DFT results

SnCs₂Br₃I₃ (#42), ε_biax = +1.2% in the (100) plane by GGA-PBE -> longest distance from Br to its first shell of neighbours 2.681 Å, strain normal to the (100) plane -1.313 %
Ga₂Co₂Ce (#139) by PET-OMat-S (machine-learned potential) -> formation energy -0.38 eV/atom
18H-SiC (#156) by HSE06@PBE -> calculated band gap 2.93 eV [observed: SiC (4-layer polytype, P63mc): band gap = 3.27 eV (optical)]
TiPbO₃ (#221) by LDA -> density 8.593 g/cm³, mean distance to the nearest neighbour 2.103 Å, lattice constant a 3.883 Å, mean distance from the Ti site to its 6 nearest neighbours 1.942 Å [observed: a = 3.97 Å (cubic); TiPbO3 (P4mm): density = 7.94 g/cm³]
delta-SnAu, uniaxial strain ε = -1% along [112̄0] by GGA-PBEsol (remark: without LO-TO splitting) -> highest zone-center phonon 161 cm-1
Ba₂SiVS₆ (#164) by GGA-PBEsol -> density of states within about 0.2 eV of the Fermi level 0.375 states/eV per atom, spin polarisation near the Fermi level 97.26 %, largest spin moment on one atom 0.978 μB
InTi (#123), uniaxial strain ε = -0.75% along [100] by GGA-PBE -> volume 19.3 Å³/atom
Zr₂BiLiSe₆ (#25), pressurized to 2 GPa by GGA-PBEsol -> longest distance from Bi to its first shell of neighbours 2.877 Å, change in volume -4.191 %
hexagonal SnFe₃ by LDA -> density of states within about 0.2 eV of the Fermi level 0.748 states/eV per atom, spin polarisation near the Fermi level -11.23 %, largest spin moment on one atom 2.201 μB [observed: ordered moment = 2.27 μB (single crystal, for Fe, 2 K, SQUID saturation magnetisation per Fe)]
MoWS₄ (#164), ε_biax = -3% in the (0001) plane by GFN1-xTB (tight binding) (remark: doubtful: it relaxed to a cell whose proportions differ from the given one's by over 8%) -> energy relative to the unstrained cell 21.99 meV/atom, mean in-plane stress, positive in tension -7.159 GPa
LaSbO₃ (#11) by MACE-MPA-0 (machine-learned potential) -> volume 17.1 Å³/atom
Ag₃In (#225) by LDA (remark: doubtful: it includes the strain energy of another functional's geometry) -> formation energy -0.05 eV/atom
Cd₅S₃Se₂ (#160), ε_biax = +2% in the (0001) plane by r²SCAN -> strain normal to the (0001) plane -1.768 %
Ge7C (P3m1) by PET-MAD-S 1.6 (machine-learned potential) -> formation energy 0.35 eV/atom
Cr4Pd2B (Fd-3m) by GGA-PBE -> magnetic moment 0.33 μB/atom
Al₃YO₆ (#146) by GGA-PBE -> calculated smallest direct gap 5.310 eV
Mg2CdSn5Se8 (Pm), +2.4% biaxial strain in the (001) plane, other dimensions held by rev-vdW-DF2 -> mean distance to the nearest neighbour 2.704 Å, shortest distance from Cd to its first shell of neighbours 2.610 Å, longest distance from Cd to its first shell of neighbours 2.760 Å
ScB₅N₆ (#189) by PET-OMAD-S+D3(BJ) (machine-learned potential) -> volume 9.2 Å³/atom
PbCaFeTaO6 (F-43m), at 12 GPa by LDA+U -> largest spin moment on one atom 4.144 μB
SiSn (R-3m) by GGA-PBE -> elastic constant C33 116.5 GPa, elastic constant C44 31.57 GPa, Poisson's ratio (Hill average) 0.227, Vickers hardness (empirical estimate) 5.512 GPa, longitudinal speed of sound in a polycrystal 4.862 km/s, transverse speed of sound in a polycrystal 2.888 km/s
SnSb₂Te₄, freestanding sheet, biaxial in-plane strain ε = +1.6% by PET-OMat-S (machine-learned potential) -> lowest optical phonon at the zone centre (negative if imaginary) 29.38 cm⁻¹
Ta₂LuYO₈ (#3), ε_biax = -1.2% in the (010) plane by r²SCAN -> hole mass (harmonic mean over directions) 2.074 m_e, energy relative to the unstrained cell 4.574 meV/atom, mean in-plane stress, positive in tension -4.620 GPa
Mo₂W₃Ta (#8), [010] axis strained by -3%, remaining dimensions unchanged by LDA -> density of states within about 0.2 eV of the Fermi level 0.417 states/eV per atom, energy relative to the unstrained cell 22.65 meV/atom, uniaxial stress, positive in tension -16.04 GPa
AlInPSb (#25), pressurized to 2 GPa by GGA-PBEsol -> density of states within about 0.2 eV of the Fermi level 0.361 states/eV per atom
HfZrSc₂O₇ (#36) by GGA-PBE -> density 5.351 g/cm³, mean distance to the nearest neighbour 2.030 Å, lattice constant a 3.748 Å, lattice constant b 29.32 Å, lattice constant c 5.326 Å, mean distance from the Hf site to its 5 nearest neighbours 2.050 Å
MoReO₆ (#123) by GGA-PBE -> density of states within about 0.2 eV of the Fermi level 0.161 states/eV per atom
NaKSe (#216) by r²SCAN -> lowest optical phonon at the zone centre (negative if imaginary) 124.0 cm⁻¹
W2TiSi3 (Cm) by r²SCAN -> volume 14.5 Å³/atom
NiAs-type NiS, ε_biax = +1% in the (0001) plane by LDA (remark: doubtful) -> mean in-plane stress, positive in tension 2.809 GPa
cubic MoO₃, at the lattice parameters of ReO₃ by GGA-PBEsol (remark: without LO-TO splitting) -> highest zone-center phonon 560 cm-1 [observed: unstrained MoO3 (Pnma): highest zone-centre phonon = 996 cm⁻¹ (298 K, b_u Mo-O1 stretch, infrared spectroscopy)]
GeAs₂S₂Te₂ (#44), pressurized to 2 GPa by r²SCAN -> volume 24.1 Å³/atom
GaBP₂ (#156), uniaxial strain ε = +2% along [0001] by GGA-PBE -> lowest optical phonon at the zone centre (negative if imaginary) 125.3 cm⁻¹